In experiments on InSb (F-43m), the volume is 34.12 Å³/atom (diffraction). According to PBE+D3(BJ), wurtzite InSb (P6_3mc, No. 186) has a volume of 35.5 Å^3/atom.